Calculated properties

cinnabar-type HgSe by DFT-r2SCAN -> theoretical band gap E$_g$ 1.3 eV; vs observed: HgSe (F-43m): band gap = 0.0 eV (zero-gap material)
Li$_2$Cd$_5$O$_5$ [Amm2] by DFT-r2SCAN -> cell volume per atom 15 Å3/atom
Ag$_2$CdSnTe$_4$ [I$\bar{4}$], temperature: 300 by Boltzmann equation in r²SCAN+rVV10 -> direction-averaged lattice contribution to the thermal conductivity at 300 K from Boltzmann transport theory at the r2SCAN level 1.08 W/m-K, worst-direction phonon thermal conductivity k$_{ph}$ at 300 K (Boltzmann transport, r2SCAN) 1.07 W/m-K, ratio of maximum to minimum directional lattice thermal conductivity at 300 K from the Boltzmann transport equation with the r2SCAN functional 1.04, mean fractional phonon linewidth at T = 300 K from r²SCAN Boltzmann transport calculations 5.50 %, Wigner coherence term as a fraction of the total lattice thermal conductivity at 300 K (r2SCAN, Boltzmann transport) 9.00 %
ScNb2O6 [P42/mnm] by DFT-r2SCAN -> maximum magnetic moment on an individual atom 0.19 μ_B, net magnetization 0.00 T, magnitude of the spin polarization at the Fermi level 0.00 %, min(E$_{non}$-FM) − E$_{FM}$ -12 meV per magnetic atom
Ge$_3$As$_2$P [C2/m], temperature: 300 by Boltzmann equation in the hybrid HSE06+D3 (remark: relaxed again to an a axis 9% shorter than its try's) -> average κ$_L$ at 300 K (HSE06, BTE) 15.29 W/m-K, lowest directional lattice thermal conductivity at 300 K from the Boltzmann transport equation with HSE06 3.92 W/m-K, ratio of κ$_L$ along the most conductive direction to that along the least conductive at 300 K (Boltzmann transport, HSE06) 7.25, avg. phonon linewidth/frequency (300 K, BTE, HSE06) 0.40 %, relative coherence contribution to the lattice thermal conductivity at 300 K (BTE, HSE06) 0.00 %
HgZnSeS [R3m] by derived from AMSET without the carriers' screening of phonons (r²SCAN's bands fitted to HSE06's, with spin-orbit coupling), and from the phonons' Boltzmann equation (r²SCAN+rVV10) -> figure of merit zT at 600 K and optimal hole doping, with κ$_l$ scaled from its 300 K value 0.615
Mn$_2$ScO$_6$ [P$\bar{3}$1m] by DFT-r2SCAN -> magnetic moment 0.6 μB/atom
Fe$_5$GaGe$_2$ [I4/mmm] by DFT-r2SCAN -> G 58 GPa, Young's modulus 153 GPa
Ca$_2$Pd$_4$In$_3$ [Cmce] by DFT-r2SCAN -> K$_0$ 89 GPa
HgCd$_2$O$_3$ [C2/m], temperature: 300, mass of: Hg, mass: 24.0 by Boltzmann equation in r²SCAN, with Hg's mass set to 24 -> wave-like tunneling fraction of the lattice thermal conductivity at 300 K from the Boltzmann transport equation in r2SCAN with the mass of one element altered 4.51 %, 4-phonon to total scattering rate ratio τ$_{4ph}$⁻¹/τ$_{tot}$⁻¹ for heat-carrying modes with one element's mass rescaled (phonon BTE, r2SCAN, 300 K) 8.2 %, κ-weighted median phonon MFP at 300 K with mass substitution on one element (Boltzmann transport, r2SCAN meta-GGA) 45.7 nm, lattice thermal conductivity along the a axis at 300 K from the Boltzmann transport equation in r2SCAN with the atomic mass of one element changed 5.76 W/m-K, κ$_L$ along b at 300 K (r2SCAN, phonon BTE, modified mass for one element) 6.19 W/m-K, r²SCAN Boltzmann transport lattice thermal conductivity κ$_{lat}$ along c at 300 K with an artificial mass for one element 7.77 W/m-K
TaSbO$_4$ [Pnna] by r²SCAN+rVV10 -> theoretical minimum direct energy gap 3.44 eV; vs observed: TaSbO4 (Pna21): band gap = 3.7 eV (powder, diffuse reflectance)
W$_2$B(103) slab [I4/mcm] by DFT-r2SCAN -> work function φ 4.7 eV